1. LiTaO<sub>2</sub> (No. 194): r2SCAN K<sub>0</sub> 176 GPa
2. demicheleite-(I) (BiSI): vdW-DF3-opt2 volume 30.4 A^3/atom; vs measured: volume = 29.62 Å³/atom (diffraction)